[HSE06] LuAg2 (I4/mmm): formation energy = -0.33 eV/atom
[PBEsol] Cu2ZnSnSe4 (I-42m): formation energy = -0.37 eV/atom [measured: Cu2ZnSnSe4 (I-4): formation enthalpy -392 kJ/mol, or -0.5079 eV/atom (calorimetry of direct synthesis from the elements)]
[r²SCAN] SrSnSe2 (R-3m): formation energy = -1.34 eV/atom
[optB88-vdW] In2Ga3As2Sb3 (R3m) (remark: doubtful: it includes the strain energy of another functional's geometry): formation energy = -0.14 eV/atom
[rSCAN] WSn2 (I4/mcm): formation energy = 0.25 eV/atom
[rVV10] MoNb2S6 (R-3): formation energy = -1.00 eV/atom
[r²SCAN] Sn6S5Se (C2/m): formation energy = -0.41 eV/atom
[r²SCAN] Fe3Pb (P63/mmc): formation energy = 0.26 eV/atom
[LAK] SrPdP (P-6m2): formation energy = -1.03 eV/atom
[r²SCAN] Mg3ZnZr4Rh4 (I4mm): formation energy = -0.55 eV/atom
[r²SCAN] ScZrRuCu (P4mm): formation energy = -0.46 eV/atom
[r²SCAN] CsRbSc2O4 (P-6m2): formation energy = -2.87 eV/atom
[r²SCAN+SOC] HfVSn (I4/mmm): formation energy = -0.23 eV/atom
[r²SCAN+rVV10+SOC] YCuGa5 (P4/mmm): formation energy = -0.35 eV/atom
[r²SCAN+rVV10] SrCu3Zn2 (P6/mmm) (remark: doubtful: it includes the strain energy of another functional's geometry): formation energy = -0.13 eV/atom
[PBEsol] Ru3Sn2Si (Cmmm): formation energy = -0.22 eV/atom